Calculated properties

Within r2SCAN+rVV10, ordered GaAs₀.₂₅P₀.₇₅ (Amm2, #38) is found to have a κL along a at room temperature (BTE, r2SCAN) of 52.11 W m⁻¹ K⁻¹, a lattice thermal conductivity along the b axis at room temperature (BTE, r2SCAN) of 46.11 W m⁻¹ K⁻¹, a lattice contribution to the c-axis thermal conductivity at room temperature from Boltzmann transport theory at the r2SCAN level of 44.06 W m⁻¹ K⁻¹, a MFP below which phonons contribute 50% of κ_lat at room temperature (r²SCAN, BTE) of 418.5 nm, an isotopically pure average lattice thermal conductivity at room temperature (r2SCAN, BTE) of 49.21 W m⁻¹ K⁻¹ and a Γ_4ph/Γ_total of heat-carrying phonons at room temperature (r2SCAN, BTE) of 9.5 %. Cu₁₇Pu₂ (R-3m, #166) was studied in DFT-r2SCAN, where its volume per atom equals 14 Å^3/atom. BaPd2S4 (P21/m) was studied in r2SCAN+rVV10, where its volume per atom equals 22 Å^3/atom. Sr2GeS4 (P21/m) was studied in DFT-r2SCAN, where its bulk modulus K equals 36 GPa. Within DFT-r2SCAN, YNaSiO₄ (Pnma, #62) is found to have a calculated bandgap of 5.0 eV. Cd3Te2S (Cc) was studied in DFT-r2SCAN, where its ΔHf equals -0.6 eV/atom. VSc₂O₅ (P1, #1) was studied in DFT-r2SCAN (remark: the magnetic order is undecided), where its maximum atomic magnetic moment μ_max equals 1.26 μ_B and its μ_0M_s equals 0.13 T. Within r2SCAN+rVV10, BeHgSn2As4 (I-42m) is found to have a highest principal lattice thermal conductivity (LTC) at room temperature from an r2SCAN phonon BTE calculation of 6.72 W m⁻¹ K⁻¹ and an increase in lattice thermal conductivity on isotopic purification at room temperature (dispersion-corrected r2SCAN) of 2.6 %. Bi₂RhCa (Cmcm, #63) was studied in DFT-r2SCAN, where its red-green coordinate a* minus yellow-blue coordinate b* equals -6.1. ScVO₈Te₂ (P2₁/c, #14) was studied in DFT-HSE06, where its volume per atom equals 16 Å^3/atom. Experimentally, it has a volume of 13.98 Å³/atom (298 K, diffraction). Ge₂Te₃ (P-31m, #162) was studied in Boltzmann equation in the hybrid HSE06+D3 (remark: without scattering by electrons), where its max-to-min anisotropy ratio of the phonon thermal conductivity at room temperature from HSE06 BTE calculations equals 1.40, its LTC in the most thermally resistive direction at room temperature from the phonon Boltzmann equation at the HSE06 level equals 1.53 W m⁻¹ K⁻¹ and its directionally averaged HSE06 κL at room temperature equals 1.93 W m⁻¹ K⁻¹. Within DFT-r2SCAN, In₇Ni₃ (Im-3m, #229) is found to have a modulus of rigidity of 48 GPa and an E-modulus of 122 GPa. Within r2SCAN+U, V₂CaBaO₇ (Pnma, #62) is found to have a volume per atom of 15 Å^3/atom. Within optB86b-vdW, GeTe₂ (R-3m, #166) is found to have a magnetic moment of 0.0 Bohr magnetons per atom. Zr3SnO8 (P2) was studied in DFT-PBEsol, where its ΔHf equals -3.0 eV/atom. Within DFT-PBEsol, ZnWO4 (P2/c) (carriers: electrons, per-atom: 0.05) is found to have a superconducting Tc for n-type doping of 0.05 electrons/atom of 1.9 K, a critical temperature for superconductivity in anisotropic theory under n-type doping of 0.05 electrons per atom of 3.0 K, an electron-phonon coupling strength with 0.05 extra electrons per atom of 0.44 and an Allen-Dynes logarithmic average frequency ωln for n-type doping of 0.05 carriers per atom of 28.9 meV. SnTi₃O₈ (Cmmm, #65) was studied in r2SCANh, where its ΔHf equals -3.0 eV/atom. Mg₂BiO₄ (C2/m, #12) was studied in DFT-HSE06, where its calculated bandgap equals 0.5 eV. Hf6FeGa2 (P-62m) was studied in DFT-r2SCAN, where its ρ_calc equals 12.24 g/cm^3, its ΔE vs. competing phases equals 31 meV atom⁻¹, its cohesive energy of the solid equals 5.76 eV/atom and its density of states at the Fermi energy equals 0.99 per eV per atom. Ga2SbP (I-42d) was studied in Boltzmann equation in r2SCAN, where its fractional contribution of intermode tunnelling to κph at room temperature from the phonon Boltzmann equation in r2SCAN equals 0.50 %, its ratio of maximum to minimum directional lattice thermal conductivity at room temperature from the Boltzmann transport equation with the r2SCAN functional equals 1.12, its lowest directional κL at room temperature (r2SCAN, phonon BTE) equals 25.44 W m⁻¹ K⁻¹, its average phonon broadening relative to mode frequency at room temperature from the BTE with the r2SCAN functional equals 0.50 % and its average lattice thermal conductivity at room temperature from the Boltzmann transport equation with r2SCAN equals 27.52 W m⁻¹ K⁻¹. Mo₂K₂O₇ (P-1, #2) was studied in DFT-HSE06, where its calculated minimum direct band gap equals 4.87 eV. Within DFT-r2SCAN, NiPrAs (P6₃/mmc, #194) (remark: 4f moments left out) is found to have a magnetic moment of 0.0 Bohr magnetons per atom. Within DFT-r2SCAN, Cd₂Sb₂O₇ (Fd-3m, #227) is found to have a volume per atom of 12 Å^3/atom. Within r2SCAN+rVV10, Ga₄HgSb₄Te (R3m, #160) is found to have a calculated bandgap of 0.2 eV.